Simulation summary

Calculations on TiNbMo2N4 [Cm] with PBE yield a calculated band gap of 0.00 eV. With revPBE, we obtain for MgCdSTe [R3m] (+0.5% biaxial strain in the (11-20) plane) a calculated band gap of 0.77 eV. Calculations on KTaO3 [Pm-3m] (-1.5% uniaxial strain along [110]) with GW (G0W0@PBE) yield a calculated band gap of 3.38 eV. When unstrained KTaO3 (Pm-3m) is measured, the band gap is 3.42 eV. With PBE+SOC, we obtain for TiNbC₂ [P4/mmm] (+4.5% biaxial strain in the (001) plane) a calculated band gap of 0.00 eV. With PBE, we obtain for LuFe₆Ge₃Si₃ [P-6m2] (no spin) a calculated band gap of 0.00 eV. With WC, we obtain for anduoite (RuAs₂) (+1.5% uniaxial strain along [010], other dimensions held) (remark: doubtful: the k-points may have missed a band edge, or a crossing of bands) a calculated band gap of 0.44 eV. Experimentally, unstrained RuAs2 (Pnnm) has a band gap of 0.69 eV (powder, temperature-dependent resistivity). With PBE0, we obtain for CaZrAg₂Pb₂ [P-62m] (at 2 GPa) a calculated band gap of 0.85 eV. Calculations on Al₂SeS [Pmn2₁] (-0.5% uniaxial strain along [001]) with SCAN yield a calculated band gap of 1.99 eV. Calculations on NaLiTiMoO6 [R3] with PBEsol yield a calculated band gap of 2.36 eV. Calculations on 1T-SnSSe with GW (G0W0@PBE) yield a calculated band gap of 1.36 eV. Experimentally, SnSSe (alloy, P-3m1) has a band gap of 1.59 eV (nanostructure, diffuse reflectance). Calculations on hexagonal diamond Si with B3PW91 yield a calculated band gap of 1.76 eV. When it is measured, the band gap is 1.2 eV (4-layer polytype, optical transmission). Calculations on CrZrCN [R3m] (-1.5% biaxial strain in the (0001) plane, other dimensions held) with r2SCAN+rVV10 (remark: not the ground state) yield a calculated band gap of 0.00 eV. Calculations on RuB₄ [Pnnm] (at 2 GPa) with revPBE yield a calculated band gap of 0.00 eV. Calculations on Mg₂Cd₄ZnHgTe₈ [Imm2] with PBE yield a calculated band gap of 0.62 eV. Calculations on wurtzite SiC (+2.4% biaxial strain in the (10-10) plane) with GW (G0W0@PBE) yield a calculated band gap of 2.94 eV. When unstrained SiC (2H, P63mc) is measured, the band gap is 3.3 eV. With HSE06@PBE, we obtain for Cd₅SeTe₄ [I-4] a calculated band gap of 1.38 eV. When Cd5SeTe4 (alloy, F-43m) is measured, the band gap is 1.43 eV (photoluminescence).